DFT results

MS2 gives Ge2SbGaTe5 [P3m1] ((0001) in-plane biaxial strain of -0.8%) a density of states within about 0.2 eV of the Fermi level of 0.308 states/eV per atom. PBE gives an isolated sheet of niobium dioxide (NbO2) (uniaxial strain of +1.6% parallel to the shortest primitive vector) (remark: doubtful: the cells may differ in a second way, such as a distortion that only some of them made, so their differences needn't come from the stated change) a density of states within about 0.2 eV of the Fermi level of 0.659 states/eV per atom, an energy relative to the unstrained cell of 1.017 meV/atom and a uniaxial stress, positive in tension of 2.000 N/m. PBE+D3(BJ) gives Re2Se3Te [P3m1] a density of states within about 0.2 eV of the Fermi level of 0.787 states/eV per atom, a spin polarisation near the Fermi level of 18.04 % and a largest spin moment on one atom of 0.398 μB. TPSS predicts that PtCu5 [C2/m] (under uniaxial strain of +0.5% in the [001] direction) has a density of states within about 0.2 eV of the Fermi level of 0.314 states/eV per atom. PBE gives half-Heusler PdMnSb [F-43m] a density of states within about 0.2 eV of the Fermi level of 0.308 states/eV per atom, a mean Fermi velocity of 7.462 10⁵ m/s, a spin polarisation near the Fermi level of 48.80 % and a largest spin moment on one atom of 3.925 μB. Experiment gives PdMnSb (F-43m) an ordered moment of 3.95 μB (for Mn, XMCD sum rules). r2SCAN gives Nb4WC5 [R-3m] a density of states within about 0.2 eV of the Fermi level of 0.436 states/eV per atom. LDA (VWN) predicts that PdNiSi [P3m1] (under uniaxial strain of +1% in the [1-100] direction) has a density of states within about 0.2 eV of the Fermi level of 0.500 states/eV per atom. PBEsol gives TiNbAlC [P-6m2] ((0001) in-plane biaxial strain of -0.5%) a density of states within about 0.2 eV of the Fermi level of 0.342 states/eV per atom, an energy relative to the unstrained cell of 0.765 meV/atom and a mean in-plane stress, positive in tension of -1.853 GPa. PBEsol predicts that SnSi3Ge4 [P3m1] ((11-20) in-plane biaxial strain of +0.5%) has a density of states within about 0.2 eV of the Fermi level of 0.047 states/eV per atom, an energy relative to the unstrained cell of 0.491 meV/atom and a mean in-plane stress, positive in tension of 0.776 GPa. PBEsol gives GeBiInTe4 [I-4m2] (remark: doubtful) a density of states within about 0.2 eV of the Fermi level of 0.302 states/eV per atom. SCAN gives Hf2Zr3N5 [I4/mmm] a density of states within about 0.2 eV of the Fermi level of 0.305 states/eV per atom. r2SCAN predicts that Mo6AlIn [Pm-3] has a density of states within about 0.2 eV of the Fermi level of 0.482 states/eV per atom. LDA predicts that ZnNSe3 [C2/m] has a density of states within about 0.2 eV of the Fermi level of 0.233 states/eV per atom. PBE gives LiAg2Al2 [P4/nmm] (remark: doubtful) a density of states within about 0.2 eV of the Fermi level of 0.453 states/eV per atom. PBE gives CaGaAl2As [P3m1] (under uniaxial strain of -2% in the [0001] direction) a density of states within about 0.2 eV of the Fermi level of 0.236 states/eV per atom, an energy relative to the unstrained cell of 2.118 meV/atom and a uniaxial stress, positive in tension of -1.392 GPa. r2SCAN+rVV10 gives Cs2NiAsI [Ima2] a density of states within about 0.2 eV of the Fermi level of 0.449 states/eV per atom. LDA predicts that HfZrC2 [R-3m] has a density of states within about 0.2 eV of the Fermi level of 0.151 states/eV per atom and a mean Fermi velocity of 5.836 10⁵ m/s. PBEsol+SOC gives manganese telluride (MnTe) [P63/mmc] (remark: doubtful) a density of states within about 0.2 eV of the Fermi level of 0.421 states/eV per atom. PBE predicts that WSb2 [Pnnm] has a density of states within about 0.2 eV of the Fermi level of 0.781 states/eV per atom. PBE predicts that TiMo [Cmmm] (under uniaxial strain of -1.6% in the [010] direction) has a density of states within about 0.2 eV of the Fermi level of 1.280 states/eV per atom, a mean Fermi velocity of 4.267 10⁵ m/s, an energy relative to the unstrained cell of 2.050 meV/atom and a uniaxial stress, positive in tension of -2.128 GPa. LDA gives Ru2AsS [Pmm2] (using the Ru2PS cell parameters) a density of states within about 0.2 eV of the Fermi level of 0.582 states/eV per atom and a mean Fermi velocity of 3.201 10⁵ m/s. PBE gives ZrTl [P4/nmm] a density of states within about 0.2 eV of the Fermi level of 1.190 states/eV per atom and a mean Fermi velocity of 3.073 10⁵ m/s. r2SCAN+rVV10 predicts that SbAs7 [Pm] (+1.5% biaxial strain in the (100) plane) (remark: doubtful) has a density of states within about 0.2 eV of the Fermi level of 0.084 states/eV per atom. MS2 predicts that PtNiGe2 [P21/m] has a density of states within about 0.2 eV of the Fermi level of 0.340 states/eV per atom.